* Li2CaBr4 (C2/m): DFT-PBEsol formation energy -1.9 eV per atom
* hafnium aluminum boride (Hf3Al2B4) (R32): DFT (LDA) volume 12 Å³ per atom
* titanium zinc indium oxide (Ti4ZnInO2) (P-6m2): r²SCAN+D3(BJ)-ATM+SOC density of states within about 0.2 eV of the Fermi level 0.662 states/eV per atom
* Al3As2Bi (Imm2): DFT-PBEsol electron effective mass 0.06 electron masses
* strontium lead sulfide (Sr2PbS4) (P21/m): TM volume 27 Å³ per atom
* aluminum hafnium nitride (AlHf4N4) (I4/m), at 8 GPa: r²SCAN+SOC density of states within about 0.2 eV of the Fermi level 0.392 states/eV per atom
* Ta-Ti-Mo compound TaTi3Mo4 (Pmm2): DFT-PBEsol volume 16 Å³ per atom
* Ca2CdSeO6 (R-3): r²SCAN+D3(BJ)-ATM lowest optical phonon at the zone centre (negative if imaginary) 126.5 cm⁻¹, mean electronic relative permittivity 4.081, long-wavelength refractive index (mean over directions) 2.020, birefringence (extraordinary less ordinary index) -0.028
* SnCl4 (P-43m): rev-vdW-DF2 theoretical band gap 2.6 eV
* cadmium mercury telluride (CdHg3Te4) (R3m), at 0.5 GPa: GAM lowest optical phonon at the zone centre (negative if imaginary) 17.86 cm⁻¹
* RuAu (P4/nmm), on the lattice of NiAu: PET-OMat-S (machine-learned potential) lowest optical phonon at the zone centre (negative if imaginary) 124.2 cm⁻¹
* Cs2SeI4 (I4/mmm): HISS (remark: without LO-TO splitting) highest zone-center phonon 130 cm⁻¹
* La-Rh-Ni-Zn compound LaRhNiZn (R3m): HSE03 theoretical band gap 0.0 eV
* Be2Si2P3Sb (C2): DFT-r2SCAN (remark: doubtful) mean electronic relative permittivity 9.930, long-wavelength refractive index (mean over directions) 3.151
* YCr2GeSi (I4mm): DFT (LDA) (remark: not the ground state) magnetic moment 0.2 μB per atom
* D022 niobium trialuminide, -1.5% uniaxial strain along [100]: PET-OMat-S (machine-learned potential) (remark: without LO-TO splitting) highest zone-center phonon 357 cm⁻¹
* magnesium tin phosphide (MgSn2P2) (Cmc21): MACE-MPA-0 (machine-learned potential) lowest optical phonon at the zone centre (negative if imaginary) 40.46 cm⁻¹
* Sn3S4Se2 (C2/m): r²SCAN+rVV10 (remark: doubtful) electron effective mass 0.40 electron masses
* ZnAl4As4S (R3m): r²SCAN+D3(BJ)-ATM static dielectric constant 10
* Sr-Ca-Cd-Sn compound SrCaCd2Sn2 (P3m1), on the lattice of SrCaZn2Sn2: BEEF-vdW density of states within about 0.2 eV of the Fermi level 0.118 states/eV per atom
* ZnO (zinc(II) oxide) (P63mc), +1% biaxial strain in the (11-20) plane: Tersoff (force field) energy relative to the unstrained cell 1.794 meV/atom, mean in-plane stress, positive in tension 2.557 GPa
* Mn-Ga compound MnGa4 (Im-3m), at 2 GPa: WC density of states within about 0.4 eV of the Fermi level 0.409 states/eV per atom, largest spin moment on one atom 1.026 μB; vs expt.: MnGa4 (cubic PtHg4 type, Im-3m) at ambient pressure: ordered moment = 0.8 μB (for Mn, 1.5 K, neutron powder diffraction)
* ScMgAu2 (P4/mmm): PET-OMat-S (machine-learned potential) shear modulus (Hill average) 30.55 GPa, Young's modulus (Hill average) 81.80 GPa, elastic constant C11 107.7 GPa, elastic constant C12 68.46 GPa, elastic constant C13 74.94 GPa, elastic constant C33 110.6 GPa
* tungsten silicide (WSi) (P4/nmm), +2% uniaxial strain along [100], other dimensions held: DFT-PBEsol lowest optical phonon at the zone centre (negative if imaginary) 165.1 cm⁻¹
* tin germanide (Sn7Ge) (Cm), at 6 GPa: DFT-HSE06 theoretical band gap 0.0 eV
* strontium platinum silicide (SrPt3Si2) (P6/mmm), on the lattice of SrPt3Ga2: HSEsol+SOC lowest optical phonon at the zone centre (negative if imaginary) -82.64 cm⁻¹
* Hf-Fe compound HfFe5 (F-43m), +1.2% uniaxial strain along [110]: DFT-r2SCAN volume 13 Å³ per atom
* MgAlGaSnAs4 (I-4), at 1 GPa: N12 lowest optical phonon at the zone centre (negative if imaginary) 72.13 cm⁻¹
* tin tungsten oxide (SnWO5) (Cm): DD-r²SCANH theoretical smallest direct gap 3.046 eV
* Pt-Cu-Al compound PtCu2Al3 (Cmmm): SCAN+rVV10 volume 13 Å³ per atom
* SiCN2 (Pmn21), +3% biaxial strain in the (001) plane, other dimensions held: DFT-r2SCAN static dielectric constant 8
* Au-Ga compound Au2Ga (P63/mmc): DFT (LDA) density of states within about 0.2 eV of the Fermi level 0.291 states/eV per atom